Experimentally, InZn2CuS4 (sphalerite, cation-disordered, F-43m) has a Debye temperature of 296 K (ceramic, calorimetric, heat capacity). According to r2SCAN meta-GGA, stannite-type InZn<sub>2</sub>CuS<sub>4</sub> has an elastic constant C44 of 45.49 GPa, a Poisson's ratio (Hill average) of 0.319, a longitudinal speed of sound in a polycrystal of 5.154 km/s, a transverse speed of sound in a polycrystal of 2.657 km/s and an elastic Debye temperature of 324.5 K. At the optB88-vdW level, neutral V<sub>As</sub> (site 6 of 7) in monoclinic Al<sub>4</sub>Ga<sub>3</sub>As<sub>7</sub> [Cm, no. 8] (28-atom host supercell) shows a theoretical gap between filled and empty levels of 0.000 eV. According to r2SCAN meta-GGA, F<sub>N</sub> in tetragonal BiLa<sub>7</sub>Sb<sub>2</sub>N<sub>2</sub> [I4/mmm, no. 139] (10% F doping) has a lattice constant a of 5.031 Å, a lattice constant c of 26.92 Å, a mean distance from the doped site to its 6 nearest neighbours of 2.652 Å and a change in volume per atom of -0.222 %. At the rVV10 level, a sheet of HgTeCl [P-1] (4 layers) shows a cleavage energy of 0.5 J/m2. At the HSEsol level, orthorhombic SnAu<sub>2</sub>Ca<sub>5</sub> [Fmmm, no. 69] shows a density of states within about 0.4 eV of the Fermi level of 0.466 states/eV per atom. At the PET-OMat-S (machine-learned potential) level, tetragonal ordered Sr<sub>3</sub>In<sub>0.5</sub>Al<sub>0.5</sub> [I4/mmm, no. 139] shows a volume of 44 Å³/atom. According to r2SCAN meta-GGA, the (001) face of cubic Al<sub>12</sub>V [Im-3, no. 204] (7.5 Å thick film) has a spin polarisation near the Fermi level of 1.64 % and a largest spin moment on one atom of 1.556 μB. According to DFT (PBEsol), B<sub>Co</sub> in CoPdO<sub>2</sub> delafossite (substitution level 1/7) has a density of states within about 0.4 eV of the Fermi level of 0.384 states/eV per atom. According to r2SCAN meta-GGA, the (010) face of orthorhombic Ga<sub>2</sub>PtCa [Cmcm, no. 63] (5.0 Å thick film) has a mean distance to the nearest neighbour of 2.710 Å, a distance between the film's outermost nuclei of 3.613 Å and a shortest distance between two atoms of 2.577 Å. According to DFT (PBEsol), the (100) surface of Si3C2Ge [Pmn21] (6.2 Å film) has an ionization energy of 4.9 eV. At the mBJ level, trigonal GaSiO<sub>3</sub> [P-31m, no. 162] shows a mean electron effective mass of 0.45 m_e. At the HISS+SOC level, a (111) thin film of Cu<sub>2</sub>P (approximately 12 Å thick, with Ir on the outermost Cu sites) shows a theoretical band gap of 0.0 eV. At the r2SCAN meta-GGA level, the (010) face of monoclinic Tl<sub>3</sub>SeF [P2<sub>1</sub>/m, no. 11] (4.2 Å thick film) shows an electron affinity of 2.1 eV. According to r2SCAN meta-GGA, orthorhombic MoTa<sub>2</sub>W<sub>6</sub>Nb<sub>3</sub> [Immm, no. 71] has a transverse speed of sound in a polycrystal of 2.481 km/s and an elastic Debye temperature of 325.1 K. At the HSE06 hybrid DFT level, monoclinic CuAuCs<sub>2</sub>Se<sub>2</sub> [C2/m, no. 12] shows a formation energy of -0.9 eV/atom. At the HSE06 hybrid DFT level, Pt substituting for Pd (site 2 of 3) in La2Pd4Al3Si [P-4m2] (1 in 16) shows a density of states within about 0.4 eV of the Fermi level of 0.504 states/eV per atom. At the DFT-LDA level, the (001) face of monoclinic AgCr<sub>2</sub>S<sub>4</sub> [C2/m, no. 12] (15.8 Å thick film) (remark: doubtful: it includes the strain energy of another functional's geometry) shows a surface energy of 1.2 J/m2. At the r2SCAN meta-GGA level, Sb<sub>In</sub> (site 2 of 2) in rhombohedral ordered In<sub>0.75</sub>Al<sub>0.25</sub>As [R-3m, no. 166] (substitution level 1/12) shows a lattice constant a of 3.943 Å, a lattice constant c of 38.94 Å, a mean distance from the doped site to its 6 nearest neighbours of 2.819 Å and a change in volume per atom of 0.323 %. At the SevenNet-l3i5+D3(BJ) (machine-learned potential) level, a two-dimensional crystal of monoclinic PbCa<sub>2</sub>Br<sub>6</sub> [C2/m, no. 12] (2-layer stack) shows a cleavage energy of 0.2 J/m2. At the DFT (PBEsol) level, tetragonal Zn<sub>5</sub>S<sub>2</sub>SeTe<sub>2</sub> [I-4m2, no. 119] shows a bulk modulus of 63 GPa. According to r2SCAN+SOC, the (10-10) surface of ThNF [R-3m] (6.9 Å film) has an ionization energy of 4.2 eV. According to r2SCAN+SOC, the (10-10) face of rhombohedral ZnRh<sub>4</sub>Sc<sub>3</sub> [R-3m, no. 166] (6.4 Å thick film) has a density of states within about 0.2 eV of the Fermi level of 0.444 states/eV per atom. According to DFT (PBEsol), trigonal Nb<sub>2</sub>Na<sub>2</sub>Se<sub>3</sub>S [P3m1, no. 156] has a volume of 19 Å³/atom. At the HSE06 hybrid DFT level, Ge<sub>In</sub> in monoclinic ordered Sc<sub>0.5</sub>In<sub>0.5</sub>N [C2/c, no. 15] (substitution level 1/8) shows a theoretical widest gap near the Fermi level of 1.256 eV and a theoretical gap between filled and empty levels of 0.000 eV. At the MACE-MPA-0+D3(BJ) (machine-learned potential) level, SnLa2PbO6 [R3] shows a formation energy of -2.6 eV/atom. According to HISS, monoclinic V<sub>2</sub>OH<sub>2</sub>F<sub>2</sub> [C2/c, no. 15] (remark: doubtful: the cell and its end members may not have kept one structure) has an energy of mixing from V2OF4 and V2OH4 in the C2/c structure of -181.4 meV/atom. At the r2SCAN+D3(BJ)-ATM level, Mg<sub>Li</sub> in tetragonal BaLi<sub>2</sub>As<sub>2</sub> [I4/mmm, no. 139] (substitution level 1/18) shows a largest spin moment on one atom of 0.029 μB. At the r2SCAN meta-GGA level, a two-dimensional crystal of Mo<sub>2</sub>WO<sub>8</sub> shows a density of states within about 0.4 eV of the Fermi level of 0.270 states/eV per atom. According to r2SCAN+rVV10, neutral V<sub>Cl</sub> (4-fold site) in a sheet of ZnLiCl<sub>3</sub> (40-atom host supercell) (remark: doubtful) has an ionization energy of 5.3 eV. According to HSE06 hybrid DFT, Pb<sub>Zr</sub> (site 1 of 3) in hexagonal Zr<sub>5</sub>HfN<sub>6</sub> [P-6m2, no. 187] (substitution level 1/20) has a density of states within about 0.4 eV of the Fermi level of 0.210 states/eV per atom. According to r2SCAN meta-GGA, Sn<sub>Pt</sub> in L10 PtCo [P4/mmm, no. 123] (substitution level 1/16) has a density of states within about 0.4 eV of the Fermi level of 0.782 states/eV per atom, a spin polarisation near the Fermi level of -64.63 %, a net spin moment of the cell of 37.99 μB and a largest spin moment on one atom of 2.175 μB. At the DFT (PBEsol) level, the (001) surface of IrInO4 [P2/c] (10.6 Å film) shows a surface energy of 1.4 J/m2.